{"formula": "InTlF6", "sg": "R-3", "xc": "mBEEF", "mean electron mass [electron masses]": 0.56}
{"formula": "C14H8N2", "sg": "P21", "case": "P = 1.5 GPa", "xc": "PBEsol+D3(BJ)", "remark": "doubtful: this method may have relaxed the cell to another structure than the given one", "mean electron mass [electron masses]": 2.19}
{"formula": "CBr3F", "sg": "Pnma", "case": "P = 6 GPa", "xc": "rVV10", "remark": "doubtful", "mean electron mass [electron masses]": 1.06}
{"formula": "In4SnSe4", "sg": "Pa-3", "xc": "BEEF-vdW", "mean electron mass [electron masses]": 0.10}
{"formula": "CO2", "sg": "Pbcn", "xc": "DFT-LDA", "mean electron mass [electron masses]": 0.77}
{"formula": "In4Al3As4P3", "sg": "R3m", "xc": "DFT (r2SCAN)", "mean electron mass [electron masses]": 0.09}
{"formula": "YNbIr2Sb2", "sg": "Pmn21", "xc": "DFT (PBEsol)", "mean electron mass [electron masses]": 0.66}
{"formula": "HfSn2S5Se", "sg": "Cm", "xc": "TM", "mean electron mass [electron masses]": 0.95}
{"formula": "Hg2GeSiP4", "sg": "I-4", "xc": "SCAN+rVV10", "mean electron mass [electron masses]": 0.08}
{"formula": "YSc2AlN4", "sg": "C2/m", "xc": "DFT (PBEsol)", "remark": "doubtful: the gap is so narrow that the bands may be inverted", "mean electron mass [electron masses]": 0.26}
{"formula": "Cs2GeCl2At2", "sg": "I4/mmm", "case": "lattice parameters set to Cs2SnCl2At2 values", "xc": "DFT (PBEsol)", "mean electron mass [electron masses]": 0.32}
{"formula": "CB4Cl6O", "sg": "R3m", "xc": "MS1", "mean electron mass [electron masses]": 2.89}
{"formula": "Mg6S4SeTe", "sg": "Cm", "xc": "DFT (PBEsol)", "mean electron mass [electron masses]": 0.23}
{"formula": "scheelite-type CaMoO4", "case": "[110]–[001] shear strain: +6.75%", "xc": "vdW-DF2", "mean electron mass [electron masses]": 2.66}
{"formula": "Mg4CdHgZn2Se8", "sg": "Pm", "xc": "DFT (r2SCAN)", "mean electron mass [electron masses]": 0.15}
{"formula": "N-Nb2O5", "sg": "C2/m", "case": "+3% equibiaxial strain in (100)", "experiment": "Nb2O5 (α): electron mass = 4 m_e (oxygen-deficient, n-type, Seebeck effect)", "xc": "DFT (PBEsol)", "mean electron mass [electron masses]": 0.63}
{"formula": "r-BN", "sg": "R3m", "case": "at 4.5 GPa", "xc": "r²SCAN+rVV10", "mean electron mass [electron masses]": 0.45}
{"formula": "Cs2RbKCd4P4", "sg": "C2/m", "case": "-2% equibiaxial strain in (010)", "xc": "DFT (PBEsol)", "mean electron mass [electron masses]": 0.05}
{"formula": "B6As", "sg": "R-3m", "case": "+2.25% shear strain between [0001] and [11-20]", "xc": "DFT-LDA", "mean electron mass [electron masses]": 0.34}
{"formula": "Ag2ZnSiSe2Te2", "sg": "C2", "case": "[100] axis strained uniaxially by +1%", "xc": "DFT (PBEsol)", "remark": "doubtful: the gap is so narrow that the bands may be inverted", "mean electron mass [electron masses]": 0.06}
{"formula": "SeO", "sg": "Ama2", "xc": "r²SCAN+D4", "mean electron mass [electron masses]": 0.27}
{"formula": "ordered ZnS0.25Se0.75", "sg": "Amm2", "xc": "DFT (PBEsol)", "mean electron mass [electron masses]": 0.11}
{"formula": "Sr4Sn3O10", "sg": "I4/mmm", "case": "+2.4% (100) biaxial strain, out-of-plane dimension fixed", "xc": "DFT (r2SCAN)", "mean electron mass [electron masses]": 0.30}
{"formula": "CsTlNaYCl6", "sg": "F-43m", "xc": "DFT (r2SCAN)", "remark": "doubtful", "mean electron mass [electron masses]": 0.62}
{"formula": "Ta4Ir5P5", "sg": "I-4", "case": "P = 2 GPa", "xc": "DFT (PBEsol)", "remark": "doubtful", "mean electron mass [electron masses]": 0.37}
{"formula": "LuTaO4", "sg": "Cmc21", "case": "[001] axis strained uniaxially by +2%", "xc": "TASK", "mean electron mass [electron masses]": 1.49}
{"formula": "InGaZnO4", "sg": "R3m", "case": "+1.5% equibiaxial strain in (11-20)", "experiment": "unstrained InGaZnO4 (R-3m): electron mass = 0.2 m_e (Seebeck coefficient against carrier density)", "xc": "DFT (PBEsol)", "mean electron mass [electron masses]": 0.18}
{"formula": "tetragonal double perovskite Cs2AgAuCl6", "case": "uniaxial ε_[001] = +2.4%, ε_⊥ = 0", "xc": "optB88-vdW", "mean electron mass [electron masses]": 0.33}
{"formula": "Ca3CdS4", "sg": "Pmmm", "xc": "hybrid DFT (HSE06)", "mean electron mass [electron masses]": 0.27}
{"formula": "C7H7BrO4", "sg": "P-1", "xc": "rVV10", "remark": "doubtful", "mean electron mass [electron masses]": 8.84}
{"formula": "Tl2AuI3Br2", "sg": "P-1", "xc": "DFT-LDA", "remark": "doubtful: the gap is so narrow that the bands may be inverted", "mean electron mass [electron masses]": 0.12}
{"formula": "SrCr2O5", "sg": "P21/m", "xc": "DFT (r2SCAN)", "mean electron mass [electron masses]": 3.54}